orthorhombic Ba₂SrTi₃O₉ (space group Cmmm), -3.6% uniaxial strain along [010], other dimensions held by PBE -> me* 0.58 m₀
cubic ZrSiO₄ (space group F4̄3m) by PBEsol -> wavenumber of the lowest-lying optical phonon at the Brillouin zone centre (negative if imaginary) 48.67 1/cm, average ε∞ 2.317, zero-frequency electronic refractive index (directional average) 1.522, birefringence (ne − no) 0.000; vs measured: ZrSiO4 (zircon, I41/amd): electronic permittivity = 3.84 (above 10^12 Hz), refractive index = 1.952 (single crystal, at 589 nm, mean of principal indices), size of the birefringence = 0.06 (single crystal, at 589 nm)
trigonal Ga₂AlN₃ (space group P3m1), +3% biaxial strain in the (0001) plane by PET-MAD-S 1.6 (machine-learned potential) -> strain energy 27.63 meV per atom, ⟨σ∥⟩ (tension positive) 12.71 GPa
LaNiC2 (space group Amm2) by MACE-MPA-0 (machine-learned potential) -> average volume per atom 14 Å³/atom
MoTa2VO8 (space group Cm), -0.5% biaxial strain in the (001) plane by PBE -> average volume per atom 13 Å³/atom
gamma′-Fe₄C, +2.4% uniaxial strain along [110] by PBE -> density ρ 7.306 g/cm^3, average nearest-neighbor distance ⟨dNN⟩ 2.029 Å, shortest Fe–neighbor distance in the first coordination shell 1.875 Å, maximum first-shell Fe–neighbour separation r_max 2.724 Å, average strain perpendicular to the loading direction -0.938 %
beta-Sn₃N₄ by PET-OMat-S (machine-learned potential) -> elastic tensor component C44 20.34 GPa, νH 0.377, Vickers hardness predicted by an empirical model 4.430 GPa, vL (polycrystal) 5.105 km s⁻¹, S-wave velocity of the polycrystalline material 2.268 km s⁻¹, θD from elastic constants 295.5 K; vs measured: Sn3N4 (Fd-3m): Vickers hardness = 11 GPa (load 1 N)
NiAs-type TiAs, +0.8% biaxial strain in the (0001) plane by PBE -> average volume per atom 18 Å³/atom
HfSnS₂Se₂, sheet, +1.5% uniaxial strain along a shortest lattice vector by r2SCAN -> computed band gap Eg 0.2 eV
monoclinic ScLuTa₂O₈ (space group P2), +3% uniaxial strain along [001] by PBE (remark: doubtful) -> me* 2.62 m₀
Ge3Si3N8 (space group Pm), +1.6% biaxial strain in the (010) plane by PBEsol -> maximum first-shell Ge–neighbour separation r_max 1.875 Å, (010) out-of-plane strain -0.648 %
trigonal S (space group P3₂21), +1.5% biaxial strain in the (0001) plane by r²SCAN+D3(BJ) -> directionally averaged hole effective mass (harmonic mean) 1.508 m₀, strain energy 0.546 meV per atom, ⟨σ∥⟩ (tension positive) 0.355 GPa
SrZn2Sb2 (space group P-3m1), -3% uniaxial strain along [11-20] by r2SCAN -> unit cell dimension a 4.502 Å, lattice parameter c 7.792 Å, density ρ 5.717 g/cm^3, average nearest-neighbor distance ⟨dNN⟩ 2.804 Å, shortest Zn–neighbor distance in the first coordination shell 2.673 Å, maximum first-shell Zn–neighbour separation r_max 2.803 Å; vs measured: unstrained SrZn2Sb2 (P-3m1): a = 4.503, c = 7.721 Å (polycrystal)
tetragonal MoWO₅ (space group I4mm) by PBE -> formation energy -1.9 eV/atom
HfPtSe₂Te₂, sheet, +1.5% biaxial strain in its plane by HSE06@PBE -> computed Eg (direct) 1.246 eV
monoclinic Nb₂TiVSe₈ (space group C2/m), +1.5% biaxial strain in the (001) plane, other dimensions held by PBEsol -> average nearest-neighbor distance ⟨dNN⟩ 2.522 Å, shortest Se–neighbor distance in the first coordination shell 2.485 Å, maximum first-shell Se–neighbour separation r_max 2.588 Å
monoclinic ScInSi₂O₇ (space group C2), +2% biaxial strain in the (010) plane, other dimensions held by PBE -> computed Eg (direct) 3.413 eV
Sr2LuV3O8 (space group P4mm) by PBE+U -> average volume per atom 13 Å³/atom
rhombohedral Y₃ScO₆ (space group R3) by r2SCAN -> me* 0.75 m₀
orthorhombic AgCuS (space group Cmcm), +1.5% biaxial strain in the (100) plane by PBEsol (remark: doubtful) -> (100) out-of-plane strain -1.377 %
Sn₂TeSSe₂, sheet, +1.5% biaxial strain in its plane by HSEsol (remark: doubtful) -> workfunction 5.6 eV
orthorhombic Co₄Pt₃Pd (space group Pmmm), at 12 GPa by PBEsol -> maximum first-shell Co–neighbour separation r_max 2.617 Å, ΔV/V -4.377 %
hexagonal NiO₂ (space group P6₃/mmc) by PBE+D3(BJ) -> energy relative to the I4/m phase -35.19 meV per atom
orthorhombic MoHfS₄ (space group Cmmm) by PBEsol -> density of states N(E) averaged over approximately EF ± 0.2 eV 0.723 states/eV per atom
hexagonal Ti₅Ge₃ (space group P6₃/mcm), +3% uniaxial strain along [0001] by PBEsol -> unit cell dimension a 7.466 Å, lattice parameter c 5.303 Å, density ρ 5.932 g/cm^3, average nearest-neighbor distance ⟨dNN⟩ 2.581 Å, shortest Ge–neighbor distance in the first coordination shell 2.557 Å, maximum first-shell Ge–neighbour separation r_max 3.120 Å; vs measured: unstrained Ti5Ge3 (D8_8, P63/mcm): a = 7.56, c = 5.23 Å
Ba2HgZnO4 (space group P2), +1.5% biaxial strain in the (100) plane by PBE -> unit cell dimension a 7.124 Å, b lattice parameter 6.128 Å, lattice parameter c 10.63 Å, density ρ 6.490 g/cm^3, average nearest-neighbor distance ⟨dNN⟩ 2.164 Å, shortest Ba–neighbor distance in the first coordination shell 2.616 Å
monoclinic Ge₃Si₅ (space group Cm), -0.75% uniaxial strain along [100] by GFN1-xTB (tight binding) (remark: doubtful: the gap is so narrow that the bands may be inverted) -> directionally averaged hole effective mass (harmonic mean) 0.191 m₀
HfTa4NbC6 (space group P3m1), -2.4% uniaxial strain along [11-20] by PET-OMat-S (machine-learned potential) -> average volume per atom 11 Å³/atom
1T-HfS₂ (space group P3̄m1), +1.12% shear strain between [1-100] and [0001] by PBE+D3(BJ) -> total (electronic + ionic) dielectric constant 30; vs measured: unstrained HfS2 (CdI2 type, P-3m1): static permittivity = 23.1 (in the basal plane, 298 K, from oscillator fit to reflectance, infrared reflectance)
rhodochrosite (MnCO₃), +2% biaxial strain in the (10-10) plane by PBEsol -> average volume per atom 10 Å³/atom; vs measured: unstrained MnCO3 (R-3c): volume = 10.32 Å³/atom (diffraction)
orthorhombic SnGeSi₄ (space group Imm2) by PET-OMat-S (machine-learned potential) (remark: without LO-TO splitting) -> highest phonon wavenumber at q = 0 (without LO–TO splitting) 451 1/cm
orthorhombic Ce₂CoAgIn (space group Pmc2₁), +1% biaxial strain in the (100) plane by PBE -> average volume per atom 23 Å³/atom